DFT results

Q: What does revTPSS give for tetragonal YCu<sub>4</sub>Al<sub>8</sub> [No. 139] (remark: doubtful: it includes the strain energy of another functional's geometry)?
A: The enthalpy of formation is -0.31 eV per atom.

Task: estimate the LAK result for trigonal ordered Mg<sub>0.25</sub>Zn<sub>0.75</sub>O [No. 156] (remark: doubtful: it includes the strain energy of another functional's geometry).
Answer: enthalpy of formation -2.08 eV per atom

Task: estimate the DFT (PBE) result for tetragonal VMo<sub>4</sub>Si<sub>3</sub> [No. 140].
Answer: enthalpy of formation -0.47 eV per atom

Q: What does TPSS give for orthorhombic ZrTa<sub>2</sub>W<sub>2</sub>C<sub>5</sub> [No. 44] (remark: doubtful: it includes the strain energy of another functional's geometry)?
A: The enthalpy of formation is -0.43 eV per atom.

Q: What does MACE-MPA-0 (machine-learned potential) give for tetragonal Cs<sub>3</sub>Ca<sub>2</sub>Cl<sub>7</sub> [No. 139]?
A: The enthalpy of formation is -2.36 eV per atom.

Q: What does DFT-LDA give for trigonal Sc<sub>2</sub>InN<sub>3</sub> [No. 164]?
A: The enthalpy of formation is -1.52 eV per atom.

Task: estimate the DFT (PBE) result for hexagonal Tl<sub>3</sub>I<sub>2</sub>Br [No. 187].
Answer: enthalpy of formation -0.82 eV per atom

Q: What does DFT-LDA give for orthorhombic PdCoB [No. 69] (remark: doubtful: it includes the strain energy of another functional's geometry)?
A: The enthalpy of formation is -0.06 eV per atom.

Q: What does SevenNet-l3i5 (machine-learned potential) give for In4Al3GaS12 [R3]?
A: The enthalpy of formation is -0.68 eV per atom.

Q: What does r2SCAN meta-GGA give for patronite VS<sub>4</sub> [No. 15] (remark: doubtful: it includes the strain energy of another functional's geometry)?
A: The enthalpy of formation is -0.65 eV per atom.

Q: What does DFT (PBE) give for rhombohedral Mn<sub>3</sub>SO<sub>6</sub> [No. 146] (remark: doubtful: it includes the strain energy of another functional's geometry)?
A: The enthalpy of formation is -1.24 eV per atom.

Task: estimate the DFT (PBEsol) result for CdZnS2 [P3m1] (P3m1 order with 38% unlike pairs).
Answer: enthalpy of formation -0.69 eV per atom

Task: estimate the rSCAN result for tetragonal AlTaO<sub>4</sub> [No. 115] (remark: doubtful: it includes the strain energy of another functional's geometry).
Answer: enthalpy of formation -3.03 eV per atom

Q: What does DFT (PBE) give for orthorhombic WMo<sub>2</sub>VSe<sub>8</sub> [No. 25] (remark: doubtful: it includes the strain energy of another functional's geometry)?
A: The enthalpy of formation is -0.63 eV per atom.

Q: What does DFT (PBEsol) give for hexagonal Li<sub>2</sub>InPb [No. 194]?
A: The enthalpy of formation is -0.13 eV per atom.

Task: estimate the DFT (PBE) result for tetragonal ordered Zr<sub>0.5</sub>Ti<sub>0.5</sub>O<sub>2</sub> [No. 115] (remark: doubtful: it includes the strain energy of another functional's geometry).
Answer: enthalpy of formation -3.09 eV per atom
Measurements on ZrTiO4 (Pbcn) find a formation enthalpy of -2024.1 kJ/mol (298 K).

Task: estimate the PBE+U result for GdPdPb2 [Cmcm].
Answer: enthalpy of formation -0.39 eV per atom

Q: What does PET-OMat-S (machine-learned potential) give for rhombohedral HfNb<sub>6</sub>N<sub>7</sub> [No. 166]?
A: The enthalpy of formation is -1.04 eV per atom.

Task: estimate the DFT (PBEsol) result for hexagonal LiCuSb [No. 186].
Answer: enthalpy of formation -0.28 eV per atom

Task: estimate the DFT (PBE) result for tetragonal V<sub>5</sub>Si<sub>2</sub>C [No. 140].
Answer: enthalpy of formation -0.44 eV per atom

Q: What does revPBE give for cubic LaZn [No. 221] (remark: doubtful: it includes the strain energy of another functional's geometry)?
A: The enthalpy of formation is -0.24 eV per atom.
When it is measured, the formation enthalpy is -60 kJ/mol (give or take 0.053, at 298 K, by solution calorimetry in tin).

Task: estimate the PET-OMat-S (machine-learned potential) result for PbS [Cmcm] (remark: doubtful: it includes the strain energy of another functional's geometry).
Answer: enthalpy of formation -0.51 eV per atom
In experiments on PbS (Fm-3m), the formation enthalpy is -100.4 kJ/mol, or -0.5203 eV/atom (298 K).

Q: What does r2SCAN+rVV10 give for orthorhombic BiVAs<sub>2</sub>Br<sub>2</sub> [No. 25] (remark: doubtful: it includes the strain energy of another functional's geometry)?
A: The enthalpy of formation is -0.52 eV per atom.

Q: What does PBE+U give for orthorhombic Eu<sub>2</sub>Rh<sub>5</sub>B<sub>4</sub> [No. 69]?
A: The enthalpy of formation is -0.58 eV per atom.